Q: What does DFT (r2SCAN) give for Ru₃YSi₂ (P6/mmm) (biaxially strained by +2% in the (101̄0) plane, cell otherwise fixed) (remark: doubtful)?
A: The DOS near E_F (about ±0.2 eV) is 0.921 states/eV per atom.

Task: estimate the PBEsol+D3(BJ) result for C₁₈H₁₆N₂O₄ (P1̄) (pressure: 3 GPa).
Answer: calculated electronic band gap 2.33 eV

Q: What does HSE12 give for Mn₃PdPt₂ (P3m1) (remark: not the ground state)?
A: The calculated electronic band gap is 0.00 eV.

Task: estimate the DFT (r2SCAN) result for zinc titanium nitride (ZnTiN₂) (I4̄2d).
Answer: CBM effective mass 0.73 m0

Q: What does MACE-MPA-0 (machine-learned potential) give for LuLaGeN₂O₂ (P3m1)?
A: The enthalpy of formation is -1.86 eV atom⁻¹.

Q: What does PET-OMAD-S (machine-learned potential) give for KRb₂I₃Br₆ (C2/m)?
A: The compression modulus is 12 GPa.

Q: What does SCAN+rVV10 give for HfSc₂As₃ (I4/mmm)?
A: The calculated electronic band gap is 0.00 eV.

Task: estimate the PBEsol+DMFT result for TiCo4Al3 (I4/mmm) (at 3 GPa).
Answer: maximum PM-phase persistent d-shell moment 0.241 Bohr magnetons, highest instantaneous on-site magnetic moment of the d electrons 1.580 Bohr magnetons and quasiparticle mass enhancement 1.486

Task: estimate the rev-vdW-DF2 result for Pt₂TiSe₃Te₃ (P31m).
Answer: DOS near E_F (about ±0.2 eV) 0.195 states/eV per atom

Q: What does BEEF-vdW give for TiPt3Li2 (Cmmm)?
A: The enthalpy of formation is -0.76 eV atom⁻¹.

Task: estimate the SevenNet-l3i5 (machine-learned potential) result for Co7RuNi2 (P3m1).
Answer: Voigt–Reuss–Hill shear modulus 78.30 GPa, Young's modulus E in the Hill approximation 207.9 GPa, second-order elastic constant C11 318.0 GPa, second-order elastic constant C12 191.0 GPa, second-order elastic constant C13 104.7 GPa and second-order elastic constant C33 372.1 GPa

Task: estimate the MACE-MPA-0 (machine-learned potential) result for AgCo₇ (P6̄m2).
Answer: compression modulus 176 GPa

Task: estimate the MS1 result for GaAl3PAs3 (P3m1).
Answer: enthalpy of formation -0.58 eV atom⁻¹

Task: estimate the PET-OMat-S (machine-learned potential) result for CrZr₂Hf₃N₆ (P2/m) (-1% uniaxial strain parallel to [100]).
Answer: V/N 11.3 Å³ per atom

Q: What does HISS give for Mn2AlB2 MAB phase (Cmmm) (+1% uniaxial strain along [001]) (remark: doubtful: the run may have ended in a false, metastable or unconverged electronic or spin state)?
A: The V/N is 9.0 Å³ per atom.
In the lab, unstrained Mn2AlB2 (Cmmm) shows a volume of 9.35 Å³/atom (diffraction).

Q: What does DFT (r2SCAN) give for W₂V₃ (C2/m)?
A: The Debye characteristic temperature from elastic data is 308.1 K.

Q: What does r²SCAN+D3(BJ) give for C₂₀H₂₀AsF₆O₄S₁₂ (P1̄) (pressure: 4 GPa)?
A: The lowest optical-branch frequency at the BZ center (negative for an imaginary mode) is 48.29 cm^-1.

Task: estimate the DFT (PBEsol) result for ScGa2Al2 (I4/mmm) (remark: doubtful: two programs disagree under PBEsol).
Answer: V/N 17.7 Å³ per atom

Q: What does DFT-LDA give for C₁₆H₈Br₈GaS₄Se₈ (C2/c) (-1% uniaxial strain parallel to [001])?
A: The calculated electronic band gap is 0.00 eV.

Q: What does DFT-LDA give for AlGa₃BAs₅ (R3m)?
A: The enthalpy of formation is -0.17 eV atom⁻¹.

Q: What does DFT (r2SCAN) give for CrRh3 (Pm-3m) (spins tetrahedral)?
A: The DOS near E_F (about ±0.4 eV) is 1.071 states/eV per atom and the highest spin magnetic moment among all atomic sites is 2.582 Bohr magnetons.

Task: estimate the DFT (PBEsol) result for Ni₄Au₃ (C2/m) (constrained to the Rh₃Ni₄ lattice).
Answer: DOS near E_F (about ±0.2 eV) 1.424 states/eV per atom, near-E_F spin polarization -58.81 % and highest spin magnetic moment among all atomic sites 0.334 Bohr magnetons

Task: estimate the rVV10 result for C6H2B2Cl2Te4 (P-1) (at 2 GPa).
Answer: calculated lowest direct bandgap 1.894 eV

Q: What does MACE-MPA-0 (machine-learned potential) give for SrSiS₃ (Pm3̄m)?
A: The V/N is 20.4 Å³ per atom.